Calculated properties

Mg2Zn2S3Te (Amm2) by r2SCAN+D3(BJ) -> volume 23.0 Å³/atom
BaO6PbTi2 (No. 99) by r2SCAN+rVV10 -> volume 12.5 Å³/atom
Cs2AlCl5 (P4/mmm) by SCAN -> volume 33.0 Å³/atom
Cd2InN (No. 166) by DFT-PBEsol -> volume 18.2 Å³/atom
Cl6NS2Sb (No. 71), at 0.5 GPa by r2SCAN+D3(BJ) -> volume 24.7 Å³/atom; vs measured: Cl6NS2Sb (Immm) at ambient pressure: volume 26.22 Å³/atom (diffraction)
A15 Mo3Sn (Pm-3n) by DFT-PBEsol -> volume 16.2 Å³/atom
As3Ga2In4P3 (No. 156), at 4 GPa by PET-OMat-S (machine-learned potential) -> volume 24.5 Å³/atom
Sc2Hf2O7 (Fd-3m) by SCAN+rVV10 -> volume 11.8 Å³/atom
Au2AgZn (P4/mmm), at 6 GPa by PET-OMat-S (machine-learned potential) -> volume 16.2 Å³/atom
AgF3Rb2 (No. 71) by vdW-DF3-opt1 -> volume 18.9 Å³/atom
AlBa2O6W (No. 225) by DFT (r2SCAN) -> volume 12.5 Å³/atom
YInCu2Te4 (P2/m) by PET-OMat-S (machine-learned potential) -> volume 28.4 Å³/atom
Ga3InPSb3 (No. 156) by rVV10+SOC -> volume 29.6 Å³/atom
BiS3SeTl2Y (No. 6) by DFT-PBEsol -> volume 26.4 Å³/atom
Pt4Zn (No. 87) by DFT-PBEsol -> volume 14.7 Å³/atom
CO2 (No. 136) by DFT (LDA) -> volume 12.1 Å³/atom; vs measured: CO2 (Pa-3): volume 14.82 Å³/atom (150 K, diffraction)
CrRbTe2 (No. 160) by DFT (r2SCAN) -> volume 31.2 Å³/atom
Ru3Ta (No. 194) by mBEEF -> volume 14.2 Å³/atom
RuO2 (P42/mnm), +0.5% uniaxial strain along [100] by hybrid DFT (HSE06) -> volume 10.2 Å³/atom; vs measured: unstrained RuO2 (P42/mnm): volume 10.45 Å³/atom (diffraction)
AgBiBr6Li2 (No. 146) by DFT-PBEsol -> volume 26.5 Å³/atom
NaCdPO4 (I-4), +1.5% biaxial strain in the (100) plane by MACE-MPA-0 (machine-learned potential) -> volume 16.3 Å³/atom; vs measured: unstrained NaCdPO4 (Pna21): volume 12.71 Å³/atom (diffraction)
F4Pb (No. 141) by DFT (r2SCAN) -> volume 13.2 Å³/atom; vs measured: F4Pb (I4/mmm): volume 14.48 Å³/atom (diffraction)
InSi2HS (P3m1) by rev-vdW-DF2 -> volume 21.0 Å³/atom
B2BrI5 (No. 6), at 4 GPa by optB88-vdW -> volume 28.9 Å³/atom
Bi2Te3-type In2Te3 (No. 166) by r2SCAN+rVV10 -> volume 30.9 Å³/atom; vs measured: In2Te3 (F-43m): volume 35.18 Å³/atom (diffraction)
B2CoNi (No. 38), at 8 GPa by r2SCAN+rVV10 -> volume 7.5 Å³/atom
Nb3O8W (No. 221), +1.6% uniaxial strain along [111] by r2SCAN-L -> volume 10.3 Å³/atom
Hf2Sn (No. 139) by DFT-PBEsol -> volume 21.2 Å³/atom
AgIn2LiSe4 (No. 82) by PET-OMat-S (machine-learned potential) -> volume 28.0 Å³/atom
AgAlSe4Zn2 (No. 121) by DFT (LDA) -> volume 23.0 Å³/atom
HfNNb2 (No. 129) by r2SCAN+D3(BJ) -> volume 14.9 Å³/atom
D022 Pd3V (No. 139), +2% biaxial strain in the (001) plane by MEAM (force field) -> volume 14.7 Å³/atom; vs measured: unstrained Pd3V (I4/mmm): volume 14.34 Å³/atom (diffraction)